First-principles data

GGA-PBE predicts that Ga₃BAs₄ in R3m, no. 160 (same cell size and shape as Ga₃BP₄) has a mean distance to the nearest neighbour of 2.239 Å and a mean distance from the As site to its first shell of neighbours of 2.287 Å.
r²SCAN gives LiBiPb2O6 in P4/mmm a volume of 14.7 Å³/atom.
GGA-PBE gives delta′-Ti₂N (ε_biax = +1.6% in the (001) plane, all other strains zero) a density of states within about 0.2 eV of the Fermi level of 0.471 states/eV per atom, an energy relative to the unstrained cell of 9.323 meV/atom and a mean in-plane stress, positive in tension of 7.185 GPa.
r²SCAN gives AgCuMn₂O₄ in P6₃/mmc, no. 194 a net moment of 1.00 μB/atom.
GGA-PBE gives CeZn₅ in P6/mmm, no. 191 a largest spin moment on one atom of 1.019 μB.
BLYP gives VN in P6₃/mmc, no. 194 (pressurized to 9 GPa) a density of states at the Fermi level of 0.617 states/eV per atom and an enthalpy relative to the rocksalt structure of -70.32 meV/atom.
HSE06@PBE predicts that Ba₂CaWO₆ in I4/m, no. 87 has a calculated band gap of 4.65 eV. In experiments on Ba2CaWO6 (I4/m), the optical gap is 3.6 eV (at room temperature, from the onset of optical absorption).
MACE-MPA-0 (machine-learned potential) gives Ge5Si3 in Pmm2 (+1.5% uniaxial strain along [100]) an energy relative to the unstrained cell of 1.735 meV/atom and a uniaxial stress, positive in tension of 1.663 GPa.
r2SCAN+rVV10 gives Bi2Cd in I4/mmm (remark: doubtful) a mean Fermi velocity of 10.26 10⁵ m/s.
PET-OMat-S (machine-learned potential) predicts that Al₃PSb₂ in Imm2, no. 44 has a shear modulus (Hill average) of 33.09 GPa, a Young's modulus (Hill average) of 83.26 GPa, a Poisson's ratio (Hill average) of 0.258, a Vickers hardness (empirical estimate) of 4.997 GPa, a longitudinal speed of sound in a polycrystal of 5.246 km/s and a transverse speed of sound in a polycrystal of 2.996 km/s.
GGA-PBEsol gives RhCu₂Al₃ in Fmm2, no. 42 (remark: doubtful) a lattice constant c of 7.635 Å.
GGA-PBE predicts that GeSi₅N₈ in Pm, no. 6 (under biaxial strain of -4.5% in the (001) plane) has a volume of 10.3 Å³/atom.
WC gives HfSiO₄ in P2, no. 3 (remark: doubtful: it includes the strain energy of another functional's geometry) an energy of formation of -3.03 eV/atom. Experiment gives HfSiO4 (I41/amd) a formation enthalpy of -2050 kJ/mol (powder, 298 K, drop solution calorimetry).
DFT-LDA gives CdPb₃Cu₂O₆ in P4mm, no. 99 a net moment of 0.00 μB/atom.
revPBE predicts that CuO in P4₂/mmc, no. 131 (remark: doubtful: it includes the strain energy of another functional's geometry) has an energy of formation of -0.39 eV/atom. As measured, CuO (tenorite, C2/c) has a formation enthalpy of -157.3 kJ/mol (298 K).
GGA-PBE predicts that α-Pt₂Si (under biaxial strain of +1% in the (001) plane) has a lowest optical phonon at the zone centre (negative if imaginary) of 138.2 cm⁻¹.